Computed values

At the HISS level, interstitial Cl in diamond cubic Si [Fd-3m] (net spin 0 μB at charge +1 and 1 μB at charge 0) (remark: depends on the cell's size; this method missed its lab check) shows a (+/0) level relative to the valence band maximum of 1.37 eV and a (+/0) level's depth below the conduction band minimum of 0.05 eV.

At the PBE0-D3(BJ)//ωB97X-D3(BJ) level, the gas-phase dissociation Et2S2 → CH3CH2SSCH2CH2 + H (parent molecule: diethyl disulfide) (remark: not checked against measurements) shows a BDE at 0 K of 4.10 eV.

According to r2SCAN+rVV10 on rev-vdW-DF2 geometries, an ordered monolayer of the carboxylic acid C12H24O3 (R-COOH → RCOO* + H*, R = 11-hydroxyundecyl, H* on a surface anion) on HfO2(-111) (monoclinic, clean surface) (remark: not checked against measurements; a small difference, which magnifies errors) has a grafting energy per additional molecule between grafting densities of 2.29 and 4.58 nm⁻² (negative = favourable) of -2.9 eV.

According to rev-vdW-DF2, the elementary step CH2C(C)CHO* + * → CH2C(C)CO* + H* on Ru(10-15) has a length of the breaking C-H bond in the transition state of 1.52 Å, a rigid-slab imaginary frequency at the first-order saddle point, given as a positive number of 794 cm^-1, a net Bader charge on the adsorbate in the activated complex of -1.36 e and an E_ZPE(TS) − E_ZPE(IS) of -0.16 eV.

According to TASK on r2SCAN geometries, SnO2 (P42/mnm) doped on the Sn site at an atomic ratio Sb/(Sb + Sn) = 3.12% (8.6×10²⁰ cm⁻³) (periodic neutral impurities, r2SCAN lattice of the undoped host, spin-orbit coupling neglected) (remark: not checked against measurements) has a number of free electrons donated by each dopant atom of 1.

At the HSE06 on r2SCAN geometries level, an O atom (bonded to 4 Zn; 2.98 Å from the defect) at an O vacancy (charge +2; the missing O was bonded to 1 In and 4 Zn; nearest metals Zn at 2.0 Å, Zn at 2.0 Å, In at 2.3 Å, Zn at 2.8 Å and Zn at 2.9 Å) in amorphous In-Zn oxide (In:Zn = 1:3) (remark: such values missed their lab check; a learned potential made the glass) shows a nuclear quadrupole coupling constant C_Q of ¹⁷O of -2.61 MHz.

According to ωB97M-V without VV10//ωB97X-D3(BJ), gaseous Sn(NEtMe)3 (name: tris(ethylmethylamido)tin) has an electric dipole moment of 0.76 D.

According to r2SCAN ΔSCF, an O atom (neighbours Zn at 1.96 Å (which has 4 O), In at 2.08 Å (5 O), In at 2.09 Å (6 O); 3.01 Å from the defect) at an O vacancy (charge 0; the missing O was bonded to 1 In and 2 Ga; nearest metals Ga at 1.6 Å, Ga at 1.6 Å, In at 2.7 Å, Ga at 3.2 Å and Zn at 3.3 Å) in a-In–Ga–Zn–O with cation ratio In:Ga:Zn = 2:1:2 (remark: not checked against measurements; a learned potential made the glass) has an O 1s core-level binding energy shift relative to the O average in the defect-free film of -0.49 eV.

At the r2SCAN meta-GGA level, substitutional Ni on the Al sublattice at an anti-phase boundary on (110) in RuAl (ruthenium monoaluminide) [Pm-3m] (1/2[1-11] shift, after a sideways translation away from the ideal geometry) (remark: not checked against measurements) shows a segregation energy at the site closest to the fault plane (negative = bound) of -0.207 eV.

According to r2SCAN on r2SCAN+rVV10 geometries, a slab model of the orthorhombic Pca21 ZrO2 (111) surface (free-standing, 5 cation layers) (c as the polar axis, uptake of 1 HCl per surface in a 46 Å² cell) (remark: not checked against measurements) has a total energy of the corresponding bulk phase relative to the bulk m-phase (P21/c) of 50.0 meV per cation.

According to HSEsol, the Si_Al–Mg_Al pair in w-aluminium nitride (ground-state configuration in each charge state) (remark: not checked against measurements) has a lowest principal value of the force dipole tensor at defect charge q = +1, Fermi level at the top of the valence band (positive when it dilates the crystal) of 0.3 eV, an intermediate principal component of the defect elastic dipole in charge state +1, Fermi energy at the valence-band maximum, positive for a defect that expands the host of 1.8 eV and a P1 in the +1 charge state for EF = Ev (elastic dipole principal values ordered P1 ≥ P2 ≥ P3, positive for dilatation of the crystal) of 4.1 eV.

According to ωB97X-D3(BJ), gaseous CrOF⁻ (quintet, anion of: fluorooxochromium) has an ω_harm (mode 1 of 3, numbered by increasing wavenumber) of 158 cm^-1, an ω_harm (mode 2 of 3, numbered by increasing wavenumber) of 539 cm^-1 and an ω_harm (mode 3 of 3, numbered by increasing wavenumber) of 884 cm^-1.

At the ωB97M-V//ωB97X-D3(BJ) level, the gas-phase dissociation W(CO)4(SMe2) → W(CO)3(SMe2) + CO (remark: not checked against measurements) shows a BDE at 0 K of 1.89 eV.

At the scalar-relativistic PBE0 level, the Co + Ag system (two neutral atoms in free space) (lowest state found, head-on (180° c.m. scattering), c.m. energies) (remark: not checked against measurements) shows an internuclear separation at closest approach for E = 1000 eV of 0.607 Å and an internuclear separation at closest approach for E = 3000 eV of 0.4341 Å.

According to DD-r2SCAN, the Va_O–B_Mg pair in rock salt magnesium monoxide (ground-state configuration in each charge state) (remark: not checked against measurements) has a relaxation volume in charge state +3 with the Fermi level at the valence band maximum of 9.4 Å^3, a relaxation volume at charge +3, Fermi level at the bottom of the conduction band of 40.5 Å^3, a (dE_f/dε_∥)_min over orientations, (001) biaxial strain, tension positive, q = +3, EF = E_VBM of -215 meV/%, a biaxial strain coefficient of the defect formation energy ((001) plane, tensile positive), highest value over all orientations, charge state +3, Fermi energy at the valence-band edge of -116 meV/%, a dE_f/dε for uniaxial stress ∥ [110] (ε > 0 in tension, q = +3, EF = E_VBM, min. over orientations) of -123 meV/% and a formation energy change per unit tensile strain under [110] uniaxial stress, highest value over orientations, q = +3, EF at the valence band maximum of -33 meV/%.

According to transition-state theory on r2SCAN+rVV10, the reaction HfCl4 → HfCl3* + Cl* at a full inhibitor layer of dichlorodimethylsilane (bound by SiMe2Cl2 → SiC2H6* + 2 Cl*; 2.0 per nm²), less one molecule per cell, on bare W(110) (1.48 nm² cell, gas at 10 Pa) (remark: not checked against measurements; from a constrained structure, not a true saddle; the inhibitors move aside, over an unknown barrier; the product can fall back, so it assumes a further step that takes 1 s; with estimated vibrations) has a log10 of the site-normalized net reaction rate in s⁻¹ at 150 °C, with competing channels neglected of -2.1, a log10 of the site-normalized net reaction rate in s⁻¹ at 250 °C, with competing channels neglected of -1.6 and a log10 of the site-normalized net reaction rate in s⁻¹ at 350 °C, with competing channels neglected of -1.3.

At the harmonic transition-state theory on rev-vdW-DF2 level, MoCl5(ads) → MoCl4(ads) + Cl(ads) on MoSi2(112) (tetragonal, Si termination, Mo precoverage 19.4 nm⁻²) (surface cell area 1.24 nm²) (remark: this method missed its lab check on clean surfaces' barriers; the saddle has no imaginary mode on a rigid slab; may be too fast, as any rise to the separated fragments isn't counted; further bonds break past the saddle) shows a log10 of the reactive sticking probability at 300 °C of 0.0.

According to HSE06 on r2SCAN geometries, an In atom (neighbours O at 2.13, 2.14, 2.15, 2.15, 2.27 and 2.36 Å; nearest metal Zn at 3.08 Å; 6.1 Å from the defect) at an O vacancy holding one H (charge 0; as H on metal; the missing O was bonded to 4 Zn; nearest metals Zn at 1.7 Å, Zn at 1.8 Å, Zn at 2.3 Å, Zn at 3.2 Å and Zn at 3.4 Å) in non-crystalline In-Zn oxide of metal composition In:Zn = 1:2 (remark: not checked against measurements; a learned potential made the glass; this method's Ga and In couplings were 30 to 70% too small in two measured radicals; the isotropic part lacks core polarization; this form is never the stable one in HSE06) has a ¹¹⁵In isotropic hyperfine coupling constant of 36.1 MHz, a principal ¹¹⁵In hyperfine coupling constant of least magnitude of 35.4 MHz, a middle eigenvalue of the In-115 hyperfine matrix (ordered by magnitude) of 35.6 MHz and a ¹¹⁵In hyperfine coupling tensor principal component (largest in magnitude) of 37.3 MHz.

At the one-shot HSE06 on r2SCAN+rVV10 orbitals and geometries level, a t-Hf0.5Zr0.5O2 (001) slab in vacuum (P42/nmc, 5 cation layers) (Miller indices referred to a 3.6 × 3.6 × 5.2 Å cell, alternating Hf and Zr planes, clean surface) (remark: not checked against measurements; the k-mesh can miss a band edge) shows an electron affinity E_vac − EC (bulk EC, avg. of both faces) of 2.87 eV.

According to LAK on r2SCAN geometries, GaN (P63mc) with O on 2.08% of the N sites (9.2×10²⁰ cm⁻³) (periodic array of neutral dopants, at the undoped r2SCAN lattice, no spin-orbit coupling) (remark: not checked against measurements) has a number of free electrons donated by each dopant atom of 1.

At the RPBE//r2SCAN+rVV10 level, the reaction Sc* + 3 F* + Sn(acac)2(g) → Sc vacancy + ScF2(acac)(g) + SnF(acac)(g) at a top Sc atom (originally bonded to 6 F) on ScF3(100) surface at a six-coordinate site (1.62 nm² surface cell) (remark: r2SCAN+rVV10 missed its lab check on which materials etch; includes a rearrangement of the surface; the vacancy's form may be peculiar to r2SCAN+rVV10) shows a ΔE_rxn per atom removed (overall reaction) of 2.97 eV.

At the r2SCAN+rVV10 level, Al0.75Sc0.25N:Ca (layered hexagonal, planarity enforced, Ca = 18.8% of cations, compensating V_N = 6.25% of N sites) (zero stress, one Al27Sc12Ca9N45 special quasirandom structure (SQS)) shows an effective coordination of N atoms of 3.9 and an average length of bonds to N of 2.005 Å.

At the LAK on r2SCAN geometries level, an O atom (bonded to 2 In and 1 Ga; 3.38 Å from the defect) at an O vacancy (charge 0; the missing O was bonded to 1 In and 2 Ga; nearest metals In at 1.7 Å, Ga at 1.8 Å, Ga at 2.5 Å, Ga at 3.3 Å and In at 3.4 Å) in non-crystalline In-Ga oxide of metal composition In:Ga = 2:1 (remark: such values missed their lab check; a learned potential made the glass; includes a lasting rearrangement of the glass) shows a nuclear quadrupole coupling constant C_Q of ¹⁷O of 3.44 MHz.

At the CCSD(T)//ωB97X-D3(BJ) level, the reaction GeBr2I(g) + e⁻ → GeBr2⁻(g) + I(g) (remark: not checked against measurements) shows a minimum energy thermochemically required for the reaction at 0 K of -0.83 eV.

According to transition-state theory on rev-vdW-DF2//r2SCAN+rVV10, the reaction O-H* + MoCl5 → O-MoCl4* + HCl at a full inhibitor layer of bis(dimethylamino)dimethylsilane (bound by SiMe2(NMe2)2 + 2 H* → SiC4H13N* + C2H7N; 2.0 per nm²), less one molecule per cell, on model native oxide of W: a-WO3, 4.1 OH nm⁻² (surface cell area 1.46 nm², p = 10 Pa) (remark: not checked against measurements; a product has no bond to the surface, and might desorb; a structure isn't fully relaxed; a surface atom is drawn up, over an unknown barrier; from a constrained structure, not a true saddle; one patch of a glass that a learned potential made; with estimated vibrations) has a log10 of the site-normalized net reaction rate in s⁻¹ at 250 °C, with competing channels neglected of 4.1, a log10 of the site-normalized net reaction rate in s⁻¹ at 400 °C, with competing channels neglected of 4.1 and a log10 of the site-normalized net reaction rate in s⁻¹ at 550 °C, with competing channels neglected of 4.0.

According to HISS, an O vacancy near the interface of orthorhombic Hf0.5Zr0.5O2(100) on amorphous SiO2 (0.7 Å into the orthorhombic Hf0.5Zr0.5O2 from interface 1) (remark: one site in one model; the same calculation in HSE06 missed its lab check) has a thermodynamic transition level (+2/+1) with respect to the valence band maximum of orthorhombic Hf0.5Zr0.5O2 of 5.05 eV and a thermodynamic transition level (+1/0) with respect to the valence band maximum of orthorhombic Hf0.5Zr0.5O2 of 5.59 eV.

At the BEEF-vdW on rescaled rev-vdW-DF2 geometries level, molybdenum incorporated at one Al lattice site 4.0 Å beneath the Al3Ti(110) surface (Al-terminated) (remark: the same calculation in rev-vdW-DF2 missed its lab check on pure metals) shows a reaction energy ΔE for host + Mo(s) → Mo-substituted host + Al(s) of 0.78 eV.

According to LAK on r2SCAN geometries, an In atom (neighbours O at 2.07, 2.15, 2.15, 2.20, 2.23 and 2.31 Å; nearest metal Ga at 2.99 Å; 4.33 Å from the defect) at interstitial H (charge 0; as H on metal; nearest metals Zn at 1.7 Å, Zn at 1.9 Å, In at 2.7 Å, Ga at 2.9 Å and Ga at 3.1 Å) in a-InGaZnO4 obtained at a quenching rate of 270 K ps⁻¹ (remark: a learned potential made the glass; the structure isn't a minimum in HSE06; the isotropic part lacks core polarization; this form is never the stable one in HSE06) has a ¹¹⁵In isotropic hyperfine coupling constant of -21.0 MHz, a principal ¹¹⁵In hyperfine coupling constant of least magnitude of -17.8 MHz, a middle eigenvalue of the In-115 hyperfine matrix (ordered by magnitude) of -22.3 MHz and a ¹¹⁵In hyperfine coupling tensor principal component (largest in magnitude) of -23.0 MHz.

According to r2SCAN meta-GGA, an In atom (bonded to 6 O at 2.08 to 2.33 Å) in non-crystalline In-Ga oxide of metal composition In:Ga = 3:1 (pristine, quenched model 2) (remark: such values missed their lab check, which had only other elements; a learned potential made the glass) has a ¹¹⁵In C_Q of 304 MHz and an electric-field-gradient (EFG) asymmetry η of 0.51.

According to r2SCAN meta-GGA, Hf2Ga3 [Fdd2] (axes c < a < b) has a lattice constant a of 9.364 Å, a b lattice parameter of 13.628 Å and a unit-cell edge length c of 5.446 Å. Experimentally, it has a = 9.402, b = 13.63, c = 5.472 Å (diffraction, on the paper's own axes).

According to ωB97M-V/SMD//B3LYP-D4, the breaking of the Sn-O bond in a cluster model of SnO2, Sn(OH)3-OSn(OH)3, on reaction with HF in the aqueous phase (1 M etchant, 2 more waters treated explicitly, bond from the metal to the incoming group forms first) (remark: this method missed its lab check; includes the metal's uptake of water; the metal may hold too few waters; forms with a further bridge, which can be much lower, were left out) has an electronic energy of the pre-reaction complex with respect to the separated reactants of -105.3 kJ mol⁻¹, an electronic energy of TS1 (Sn–F bond formation and H transfer) relative to the separated reactants of -99.9 kJ mol⁻¹, a ΔE_elec (separated reactants → INT, bond intact, new metal-bound group other than H2O) of -172.5 kJ mol⁻¹, an electronic energy of the second transition state (Sn–O bond breaking) with respect to the isolated reactants of -129.8 kJ mol⁻¹ and an electronic energy of the post-reaction complex with respect to the separated reactants of -133.5 kJ mol⁻¹.

At the ωB97M-V/SMD//B3LYP-D4 level, the second transition state in the aqueous cleavage of the Si-Si bond of SiH2(OH)-Si(GeH3)3 (a cluster model of SiGe) by water (3 further explicit waters, in pure water, direct path with no adduct; at this point: H transfer) shows an intrinsic atomic orbital (IAO) charge on the Si center of 1.39 e and a q_IAO(leaving Si) of -0.25 e.